Computed values

| formula | space group | system | method | remark | result | experiment |
|---|---|---|---|---|---|---|
| ordered Sn<sub>0.8</sub>Si<sub>0.2</sub> | R-3m, rhombohedral | - | r²SCAN | - | computed energy band gap 0.00 eV | - |
| ordered AlP<sub>0.5</sub>Sb<sub>0.5</sub> | P3m1, trigonal | - | MS2 | doubtful: it includes the strain energy of another functional's geometry | E<sub>form</sub> -0.40 eV atom⁻¹ | - |
| Cd<sub>2</sub>ZnTe<sub>3</sub> | P3m1, trigonal | (0001) biaxial strain, ε = -3.6% | bond-order (force field) | - | volume per atom 30.3 Å^3/atom | - |
| Ag2CdGeSe4 | P1 | - | GGA-PBEsol | - | E<sub>form</sub> -0.25 eV atom⁻¹ | - |
| ordered HgSe<sub>0.25</sub>Te<sub>0.75</sub> | P3m1, trigonal | - | SCAN | - | E<sub>form</sub> -0.16 eV atom⁻¹ | - |
| theta-alumina | - | +3% strain applied along the [010] axis | GGA-PBE | - | E(ε) − E(0) 8.336 meV atom⁻¹; uniaxial stress (tension positive) 9.130 GPa | - |
| Hg<sub>2</sub>PI | R3m, rhombohedral | +1.2% strain applied along the [11-20] axis | PBE+D3(BJ) | doubtful | electronic density of states near the Fermi level (within about 0.2 eV) 0.049 states/eV per atom | - |
| lanthanum ferrite | Pm-3m, cubic | - | GGA-PBEsol | - | volume per atom 11.1 Å^3/atom | LaFeO3 (Pnma): volume = 12.14 Å³/atom (275 K, diffraction) |
| Cs<sub>2</sub>PbSnBr<sub>6</sub> | P4/mmm, tetragonal | ordered P4/mmm structure with 67% unlike-atom pairs | HSEsol | doubtful: it includes the strain energy of another functional's geometry | ΔE vs. Fm-3m order 0.144 meV atom⁻¹ | - |
| FeAsCl | Pmn21 | at 2.5 GPa | r2SCAN0 | - | computed E<sub>g</sub> (direct) 2.681 eV | - |
| ruthenium monosilicide | P6<sub>3</sub>/mmc, hexagonal | - | GGA-PBE | - | E<sub>form</sub> -0.39 eV atom⁻¹ | RuSi (phase not stated): formation enthalpy = -84.098 kJ/mol |
| Hf2TiS3Se3 | Cm | -1.5% biaxial strain in the (001) plane | rev-vdW-DF2 | - | volume per atom 21.9 Å^3/atom | - |